{"compound": "cubic Mn7PbO12", "method": "r2SCAN", "largest atomic moment [μB]": 3.36, "magnetisation [T]": 1.54, "size of the spin polarisation at Fermi level [%]": 100, "measured": "Mn7PbO12 (R-3): ordered moment = 3.64 μB (for Mn, the largest of three sites' main Fourier components, at 1.5 K, by neutron diffraction, on a powder)"}